Formula & Space group & Case & Method & Remark & Result & experimental value \\
\hline
ReS8W3 & Pmm2, #25 & -1.2% uniaxial strain along [001] & PBE+D3(BJ) & - & electronic DOS in a window of about ±0.4 eV centered on the Fermi energy 0.228 states/eV per atom; strain energy 1.586 meV/atom; uniaxial stress (tension positive) -2.478 GPa & - \\
10H-zinc sulfide & - & -3% uniaxial strain along [1-100] & PBE & - & theoretical lowest direct band-gap energy E_dir 2.164 eV & unstrained ZnS (β, F-43m): band gap 3.54 eV (300 K) \\
AlCMn3 & Pm-3m, #221 & -1.6% uniaxial strain along [110] & MACE-MPA-0 (machine-learned potential) & - & V/N 11.2 Å³/atom & - \\
ordered VCl1.5Br1.5 & - & 2D form, on the lattice of Ti2Cl3Br3 & PBE & - & ⟨d_NN⟩ 2.435 angstrom; geometric thickness (center to center of the outermost atoms) 2.837 angstrom; average distance from the V site to its 6 nearest neighbors 2.455 angstrom & - \\
BGe2Nb & R3m, #160 & at 5 GPa & SevenNet-0 (machine-learned potential) & - & V/N 14.7 Å³/atom & - \\
2H beta-gallium selenide & - & - & LDA & - & V/N 23.8 Å³/atom & volume 24.24 Å³/atom (diffraction) \\
ordered Ge0.5Si0.5O2 & C2, #5 & C2 order with 12% unlike pairs & HSE06 & doubtful: it includes the strain energy of another functional's geometry & configurational energy relative to the ordered C2 structure containing 75% unlike pairs -12.99 meV/atom & - \\
ordered In0.25Ga0.75P0.5Sb0.5 & Pm, #6 & - & PBE & - & V/N 26.5 Å³/atom & - \\
InO3Sc & P63/mmc, #194 & - & r²SCAN+rVV10 & - & electron effective mass 0.31 m₀ & - \\
rock-salt HfN & Fm-3m & - & PBEsol & - & electronic DOS in a window of about ±0.2 eV centered on the Fermi energy 0.301 states/eV per atom; mean Fermi speed 10.96 10⁵ m/s; G_H 173.1 GPa; Hill Young's modulus E_H 434.1 GPa; single-crystal elastic constant C11 655.7 GPa; single-crystal elastic constant C12 112.7 GPa & shear modulus 174 GPa (rock salt), Young's modulus 411 GPa (rock salt), C11 679 GPa (295 K, neutron scattering), C12 119 GPa (rock salt) \\
double perovskite Ba2NbO6Sc & Fm-3m, #225 & -1.6% biaxial strain in the (001) plane & PBEsol & - & ε(0) 50.9 & unstrained Ba2NbO6Sc (phase not stated): static permittivity 35.7 (ceramic, microwave) \\
Al2GaIn3N6 & P3m1, #156 & P3m1 order with 0% unlike pairs & PET-OMat-S (machine-learned potential) & - & V/N 13.5 Å³/atom & - \\